Calculated properties

Within PBEsol, BaPbAu2As2 [P-3m1] (+0.8% biaxial strain in the (11-20) plane) is found to have a volume of 24.8 Å³/atom.

Within HSE06, pyrochlore yttrium zirconate (uniaxially strained by +3.6% along [001]) is found to have a volume of 13.3 Å³/atom.

CoPtRu2Si5 [P3m1] was studied in PBEsol (remark: doubtful: it relaxed to a cell whose proportions differ from the given one's by over 8%), where its volume equals 14.4 Å³/atom.

tetragonal ScGa2Al2 [I4/mmm, tetragonal] was studied in PBEsol (remark: doubtful: two programs disagree under PBEsol), where its volume equals 17.7 Å³/atom.

monoclinic CsH3Cu2S2O10 [C2/m, monoclinic] was studied in r2SCAN, where its volume equals 12.5 Å³/atom.

rutile nickel difluoride [P42/mnm, tetragonal] was studied in SevenNet-0 (machine-learned potential), where its volume equals 11.5 Å³/atom. In experiments on it, the volume is 11.11 Å³/atom (diffraction).

RbCuMnTe2 [I-4m2] (-2.4% uniaxial strain along [001]) was studied in PBEsol, where its volume equals 27.2 Å³/atom.

monoclinic Ti2Si2O7 [C2/m, monoclinic] (uniaxially strained by +2.25% along [010]) was studied in PBEsol, where its volume equals 11.0 Å³/atom.